Computed values

* rock salt lead(II) telluride, uniaxially strained by +2.4% along [111]: DD-RSH-CAM computed E$_g$^dir 1.019 eV; vs measured: unstrained PbTe (rocksalt, Fm-3m): smallest direct gap 0.32 eV (300 K)
* barium monoaluminate in Ama2, orthorhombic, (001) biaxial strain, ε = +1%: DFT-HSE06 computed E$_g$^dir 5.564 eV; vs measured: BaAl2O4 (P63): optical gap 6.5 eV (roughly, at 10 K, by ultraviolet excitation spectroscopy, on a powder)
* Cs$_3$RbAu$_2$P$_2$ in Pm, monoclinic: DFT-HSE06 computed E$_g$^dir 1.427 eV
* Ga$_2$Al$_2$P$_3$As in P3m1, trigonal: HISS computed E$_g$^dir 2.377 eV
* Mg2CdO3 in C2/c, on the lattice of Mg2ZnO3: DFT-HSE06 computed E$_g$^dir 3.970 eV
* MgGa$_2$GeN$_4$ in I-42m, tetragonal, uniaxially strained by -0.5% along [001]: RS-DDH computed E$_g$^dir 3.724 eV
* Lu$_2$CCl$_2$ in R-3m, rhombohedral, at 4.5 GPa: N12-SX computed E$_g$^dir 1.491 eV
* BaBi$_2$O$_4$ in C2/m, monoclinic, (100) biaxial strain, ε = -1.2%: HSE06+D3(BJ) computed E$_g$^dir 3.744 eV, energy relative to the unstrained structure 1.483 meV per atom, mean in-plane stress (negative in compression) -1.117 GPa